First-principles data

Compound  Symmetry  Case  Functional  Remark  Result  expt.
AlB2-type zirconium diboride  P6/mmm  (10-10) plane strained biaxially by +1%  DFT (PBEsol)  -  atomic volume 10.2 Å^3/atom  unstrained ZrB2 (P6/mmm): volume = 10.18 Å³/atom (diffraction)
Ba2 Bi1 O6 Os1  R-3  -1.5% uniaxial deformation along [1-100]  rev-vdW-DF2  not the ground state  largest atomic spin magnetic moment 1.988 μB  -
hexagonal Ge2Bi2Te5  P-3m1  -  DFT (r2SCAN)  -  computed bandgap energy 0.79 eV  -
Ba5 S3 Se1 Te1  Cm  -  WC  doubtful: it includes the strain energy of another functional's geometry  enthalpy of formation -2.01 eV per atom  -
α-oxygen  -  P = 4.5 GPa  rev-vdW-DF2  without LO-TO splitting  highest-frequency Γ mode without LO–TO splitting 1565 cm⁻¹  -
As1 In4 P1 Sb2  I-4  +2% uniaxial deformation along [001]  Hartree-Fock  -  total energy per atom referenced to zero strain 2.814 meV atom⁻¹; σ (uniaxial, tension positive) 1.512 GPa  -
ordered YSb0.2P0.8  Immm  +2.25% shear deformation between [010] and [001]  DFT (r2SCAN)  -  lowest zone-centre optic mode frequency (negative when imaginary) 77.27 cm⁻¹  -
O1 Ti4  Pm-3m  fixed Zr4O cell  hybrid DFT (HSE06)  -  lowest zone-centre optic mode frequency (negative when imaginary) -94.06 cm⁻¹  -
Hg1 Rb2 Te1  Fm-3m  -  DFT (PBEsol)  -  atomic volume 37.9 Å^3/atom  -
Ag2 As1 Cu1 S4  I-4  -  MACE-MPA-0 (machine-learned potential)  -  C44 20.38 GPa; isotropic Poisson ratio (VRH) 0.368; isotropic aggregate VP 3.951 km s⁻¹; transverse elastic wave velocity in the polycrystal 1.804 km s⁻¹; elastic Debye temperature θD 217.5 K  -
As2 B1 Ga1 In2 Sb2  Pmm2  -  HISS  -  computed bandgap energy 0.00 eV  -
Cd1 Cl6 In2 Pb1  R3  -  vdW-DF  -  atomic volume 33.1 Å^3/atom  -